First-principles data

1. CoCu₅ [P4/mmm, no. 123]: TASK magnetic moment per atom 0.32 μ_B/atom
2. ordered VMoS₀.₅Se₃.₅ [P3m1, no. 156]: rev-vdW-DF2 magnetic moment per atom 0.14 μ_B/atom
3. Sr2Fe2OS2Cl2 [I4/mmm]: TM magnetic moment per atom 0.88 μ_B/atom
4. RhNiAg₄ [Pmmm, no. 47], on the lattice of RhPdAg4: BLYP magnetic moment per atom 0.09 μ_B/atom
5. Rb2NaCe3S6 [C2/m]: SOGGA11 magnetic moment per atom 0.25 μ_B/atom
6. Ra₂LaRuO₆ [Fm3̄m, no. 225]: DFT-PBEsol (remark: not the ground state) magnetic moment per atom 0.30 μ_B/atom
7. Ba₂FeAg [R3m, no. 160], on the lattice of Ba2FeLi: DFT-r2SCAN magnetic moment per atom 0.00 μ_B/atom
8. MnHfO₃ [R3̄, no. 148]: vdW-DF2 magnetic moment per atom 0.00 μ_B/atom
9. γ′-Ni₄N, -1.2% biaxial strain in the (001) plane: DFT-r2SCAN (remark: doubtful: the cells may be in different spin or electronic states, so their differences needn't come from the stated change) magnetic moment per atom 0.37 μ_B/atom
10. MnSi2 [P6222]: r2SCAN+rVV10 magnetic moment per atom 0.33 μ_B/atom
11. monoclinic wolframite-type CuWO₄: DFT-PBEsol (remark: not the ground state) magnetic moment per atom 0.17 μ_B/atom
12. Co₂FeSi [Fm3̄m, no. 225], -3.6% uniaxial strain along [001], other dimensions held: DFT-HSE06 magnetic moment per atom 1.50 μ_B/atom [experimental value: unstrained Co2FeSi (Heusler L2_1, Fm-3m): saturation moment per atom 1.5 μB (low temperature magnetometry)]
13. MnFe2Si [Fm-3m], -1.6% biaxial strain in the (110) plane: DFT-HSE06 magnetic moment per atom 2.27 μ_B/atom [experimental value: unstrained MnFe2Si (Fm-3m): saturation moment per atom 0.4625 μB (2 K, spontaneous magnetization)]
14. NiN [F4̄3m, no. 216], on the lattice of MnN: DFT-r2SCAN magnetic moment per atom 0.00 μ_B/atom
15. Mn₂FeSi [F4̄3m, no. 216]: r2SCAN+rVV10 (remark: not the ground state) magnetic moment per atom 1.98 μ_B/atom
16. FeC₂N₂S₂ [C2/m, no. 12], -1.5% uniaxial strain along [100]: HISS (remark: not the ground state) magnetic moment per atom 0.57 μ_B/atom
17. Ti₃Co₂Ag [P4/mmm, no. 123]: DFT (LDA) magnetic moment per atom 0.00 μ_B/atom
18. PrAlO₃ [R3̄c, no. 167]: PBEsol+SOC magnetic moment per atom 0.39 μ_B/atom
19. Co₃Ag₂Ru₃ [P3m1, no. 156]: DFT-PBEsol (remark: not the ground state) magnetic moment per atom 0.48 μ_B/atom
20. Cu3Au-type Ni₃In, -1% uniaxial strain along [110]: r2SCAN+rVV10 magnetic moment per atom 0.23 μ_B/atom
21. OsHBr₆ [C2/m, no. 12], at 4 GPa: TPSSh magnetic moment per atom 0.00 μ_B/atom
22. CrCl₃ [R3̄c, no. 167]: rSCAN magnetic moment per atom 0.00 μ_B/atom [experimental value: CrCl3 (R-3): saturation moment per atom 0.72 μB (in a saturating field, magnetometry)]
23. ReFeB₂ [Amm2, no. 38]: MS-B86bl magnetic moment per atom 0.46 μ_B/atom
24. YNiMnZn [R3m, no. 160]: DFT-HSE06 magnetic moment per atom 1.03 μ_B/atom
25. Mn₅Pb [Cmmm, no. 65]: DFT-PBEsol magnetic moment per atom 0.54 μ_B/atom
26. CrPd3 [Pm-3m], on the lattice of CrRh3: DFT-PBEsol magnetic moment per atom 0.60 μ_B/atom
27. Mg₃Mn₃Se₄Te₂ [P3m1, no. 156], +1% biaxial strain in the (0001) plane: v2-sregTM (remark: not the ground state) magnetic moment per atom 1.25 μ_B/atom
28. PdNi₄ [I4/m, no. 87]: DFT (LDA) magnetic moment per atom 0.56 μ_B/atom
29. NiIn₂ [Fm3̄m, no. 225], on the lattice of AuIn2: MS2 magnetic moment per atom 0.00 μ_B/atom
30. MnIr [Pmma, no. 51]: DFT (LDA) magnetic moment per atom 0.00 μ_B/atom
31. HfCoNiSi₂ [I4̄m2, no. 119]: LDA (VWN) magnetic moment per atom 0.06 μ_B/atom
32. W₂IrCo [I4/mmm, no. 139], on the lattice of W2IrRh: DFT-r2SCAN magnetic moment per atom 0.07 μ_B/atom